Rb4Si11O24 (space group P-4) by r2SCAN → ΔEf -2.81 eV per atom
Au9Ti24N16 (space group Cm) by r2SCAN → density ρ 8.70 g/cm³, ΔE vs. competing phases 34 meV per atom, E_coh 5.92 eV per atom, DOS at EF 0.56 per eV per atom
Ni2Cu (space group Pmmn) by r2SCAN (remark: the magnetic order is undecided) → maximum atomic magnetic moment μ_max 0.79 μB, μ_0M_s 0.00 T, magnitude of the spin polarization at the Fermi level 0.00 %, energetic preference for ferromagnetism over the lowest-lying alternative ordering -3 meV per magnetic atom
CsCu3Ge4Si3S12 (space group P-43n), neutral Ge vacancy, Ge-rich by r2SCAN+rVV10 → formation energy E_f 2.12 eV
Al2SbAs (space group I-42d) by r2SCAN+rVV10 → effective static dielectric constant seen by a point charge 11.0
BiV3O9 (space group P21) by r2SCAN → shear modulus G 13 GPa, Young's modulus 33 GPa
InGe6Se8 (space group R-3), (0001) surface plane by RPBE → DFT-RPBE adsorption energy E_ads of H -0.22 eV
Pd2GaSn3 (space group R-3m) by r2SCAN → shear modulus G 22 GPa, Young's modulus 60 GPa
Fe3O2(BO3) (space group P2/m) by r2SCAN+U → bulk modulus B0 175 GPa
C15 LaPt2 by r2SCAN → volume 19.9 Å3/atom; vs observed: volume = 19.58 Å³/atom (diffraction)
Ca2PbF6 (space group I4/mmm) by r2SCAN+rVV10 → volume 14.5 Å3/atom
CuZn4AlS6 (space group P21) by HSE06 → theoretical minimum direct band gap 3.08 eV, density ρ 3.85 g/cm³, ΔE vs. competing phases 5 meV per atom
Co2ScAl3O8 (space group R-3m) by r2SCAN+U → bulk modulus B0 192 GPa
Cs3Nb9Sb7 (space group C2/m) by r2SCAN+rVV10 → ΔEf -0.37 eV per atom
Sc2SbS (space group Pnma), (111) surface plane by r2SCAN → work function 2.94 eV
Sc2Ti5O13 (space group Cmcm) by r2SCAN → volume 11.9 Å3/atom